Computed values

r²SCAN+rVV10 gives FeCuAsI (R-3m) a volume of 22.7 Å³ per atom.
HSE gives Ag3(HSeO4)(SeO4) (P1) a theoretical least direct gap of 2.96 eV.
r²SCAN predicts that V2Sn (I4/mmm) has a formation energy of -0.17 eV per atom.
r²SCAN+rVV10 gives PdIn2Se4 (P21/c) a density of 6.25 g/cm³, an energy above competing phases of 6 meV/atom and a cohesive energy of 3.52 eV/atom.
r²SCAN+rVV10 predicts that TaNbGe2As6 (P2/m) has a magnetic moment of 0.00 μB per atom.
r²SCAN gives Zr3BN5 (P3) a formation energy of -1.51 eV per atom.
r²SCAN predicts that Th2BC (Cmcm) has a bulk modulus of 103 GPa.
HSE gives Rb4WS5 (P21/m) a theoretical least direct gap of 1.54 eV and a theoretical band gap with spin-orbit coupling of 1.40 eV.
r²SCAN+U gives Ga3MoO6 (P21/m) a density of 5.93 g/cm³ and an energy above competing phases of 6 meV/atom.
r²SCAN predicts that Sr3MgTcO6 (R-3c) has a magnetic moment of 0.00 μB per atom.
r²SCAN+U gives Li2Ni5MnO8 (Immm) a density of 5.70 g/cm³ and an energy above competing phases of 20 meV/atom.
r²SCAN gives Sc2TiPd4SbTe3 (P-42m) a largest atomic moment of 0.91 μB, a magnetisation of 0.00 T, a size of the spin polarisation at Fermi level of 0.00 % and a lead of parallel spins over the best other order of -14 meV per magnetic atom.
r²SCAN predicts that BaY2WTe6 (P-1) has a volume of 36.8 Å³ per atom.
r²SCAN+rVV10 predicts that CuRu2OI6 (C2/m) has a density of 5.65 g/cm³, an energy above competing phases of 110 meV/atom and a cohesive energy of 3.12 eV/atom.
DD-r²SCANH with spin-orbit coupling predicts that Ag3VO4 (I-42m) has a theoretical band gap of 2.49 eV.
r²SCAN gives TaV4CoGa4 (P4/m) a volume of 14.2 Å³ per atom.
r²SCAN gives Th2OsS (Cmcm) a shear modulus of 37 GPa and a Young's modulus of 101 GPa.
r²SCAN+rVV10 predicts that AuGeSe3 (C2/m) has a magnetic moment of 0.00 μB per atom.
r²SCAN+rVV10 predicts that Ga2AlSbSe3 (Cm) has a formation energy of -0.58 eV per atom.
r²SCAN+rVV10 predicts that Sn2GeAs4 (Pc) has a volume of 26.0 Å³ per atom.
r²SCAN predicts that CaBe2P2 (P-3m1) has a formation energy of -0.86 eV per atom.
r²SCAN predicts that Ca2Mn2As2PH (Cmcm) has a density of 3.80 g/cm³, an energy above competing phases of 49 meV/atom and a cohesive energy of 3.63 eV/atom.
r²SCAN gives La4Mo6O19 (I23) a formation energy of -2.74 eV per atom.
r²SCAN predicts that Re3OsN (P-6m2) has a formation energy of -0.07 eV per atom.
r²SCAN+rVV10 predicts that Bi2Fe3O7 (P21) has a volume of 13.6 Å³ per atom.
r²SCAN+rVV10 gives Hf2PNS (P21/m) a volume of 17.4 Å³ per atom.
r²SCAN predicts that cristobalite-type boron arsenate has a bulk modulus of 58 GPa. As measured, BAsO4 (I-4) has a bulk modulus of 49 GPa (powder, high-pressure X-ray diffraction).
r²SCAN+U predicts that Co9Au6O20 (R-3m) has a magnetic moment of 0.49 μB per atom.
r²SCAN gives the (110) surface of TiGe2O6 (C2/c) a surface energy of 0.64 J/m².
r²SCAN+U gives AgNiFeSnO5 (Pmn21) a magnetic moment of 0.00 μB per atom.
r²SCAN+rVV10 predicts that the (20-1) surface of BiInSe2 (C2/m) (remark: perhaps lowered by a distortion) has a surface energy of 0.39 J/m².
r²SCAN+rVV10 predicts that NiScAlS4 (P2/m) has a magnetic moment of 0.00 μB per atom.